Crystal  Symmetry  Case  Theory  Remark  Result  measured
tetragonal Mg3PdCu8  P-4m2  -  SevenNet-l3i5 (machine-learned potential)  -  formation energy -0.16 eV/atom  -
rhombohedral silver cobalt oxide  R-3m  -  revPBE  -  computed band gap 0.00 eV  -
sinoite (disilicon dinitride oxide)  -  -  PBE  -  volume 12.2 Å³/atom  volume = 11.81 Å³/atom (diffraction)
trigonal Pb2GeSe3  P-3m1  +3.6% shear strain between [0001] and [1-100]  PET-OMAD-S (machine-learned potential)  -  energy relative to the unstrained cell 4.568 meV/atom; shear stress 1.538 GPa  -
tetragonal Pb2SnSe2Te  I4mm  -  PBE  doubtful: it includes the strain energy of another functional's geometry  formation energy -0.43 eV/atom  -
tetragonal iron trigallide  P4_2/mnm  -  r2SCANh  -  computed smallest direct gap 1.523 eV  -
MgZn2Se3  P3m1  -  TASK  -  mean electron effective mass 0.19 m_e  -
tetragonal Sc2YN3  I4/mmm  on the lattice of Sc2InN3  PBEsol  -  density of states within about 0.2 eV of the Fermi level 0.033 states/eV per atom; shear modulus (Hill average) 164.8 GPa; Young's modulus (Hill average) 401.3 GPa; elastic constant C11 462.1 GPa; elastic constant C12 157.7 GPa; elastic constant C13 108.6 GPa  -
rocksalt calcium selenide  -  -  PBEsol  -  mean electronic relative permittivity 5.841; long-wavelength refractive index (mean over directions) 2.417; birefringence (extraordinary less ordinary index) 0.000  electronic permittivity = 5.04 (rock-salt), refractive index = 2.274 (B1, at 589 nm)
Li2ZnSnSe4  I-4  +2% biaxial strain in the (001) plane  PBE  -  mean electron effective mass 0.26 m_e  -
rhombohedral In3BP2As2  R3m  -  PBE  -  volume 24.1 Å³/atom  -
Ba2BiTaO6  R-3  -1% biaxial strain in the (0001) plane  PBEsol  -  volume 15.5 Å³/atom  -
tetragonal InGa2Sb3  I-4m2  +1.2% biaxial strain in the (100) plane  PBEsol  -  energy relative to the unstrained cell 2.393 meV/atom; mean in-plane stress, positive in tension 1.127 GPa  -
VWO5  Pmn21  -  MACE-MPA-0 (machine-learned potential)  -  bulk modulus 132 GPa  -
rhombohedral ScBiMn2O6  R3  -  PBEsol  -  net magnetic moment 0.20 μB/atom  -
InGa  Aem2  -  r2SCAN  -  longest distance from In to its first shell of neighbours 3.155 Å  -
tetragonal ZrMoTe8  P422  -  PBE  -  computed band gap 0.00 eV  -
orthorhombic IrCo5  Amm2  +2% biaxial strain in the (100) plane  SevenNet-l3i5 (machine-learned potential)  -  volume 12.0 Å³/atom  -
hexagonal Li6CSe  P-6m2  -  PET-MAD-S 1.6 (machine-learned potential)  -  formation energy -0.31 eV/atom  -
cubic Cs2LiGaCl6  Fm-3m  -  PBE  -  Poisson's ratio (Hill average) 0.341; longitudinal speed of sound in a polycrystal 2.986 km/s; transverse speed of sound in a polycrystal 1.467 km/s; elastic Debye temperature 162.2 K  -
trigonal GeBi2Ga2Te7  P3m1  at 6 GPa  r2SCAN+rVV10  -  change in volume -11.85 %  -
tetragonal perovskite SZO  -  -1.6% uniaxial strain along [001]  BLYP  doubtful  hole mass (harmonic mean over directions) 2.442 m_e  -
monoclinic ordered Ga0.5Al0.5Sb  C2/m  -2% biaxial strain in the (001) plane  r2SCAN  -  lattice constant a 6.447 Å; lattice constant b 4.909 Å; lattice constant c 6.604 Å; density 6.202 g/cm³; mean distance to the nearest neighbour 2.792 Å; shortest distance from Sb to its first shell of neighbours 2.772 Å  -
dyscrasite (Ag3Sb)  Pmm2  -  r2SCAN  -  volume 19.7 Å³/atom  volume = 18.69 Å³/atom (diffraction)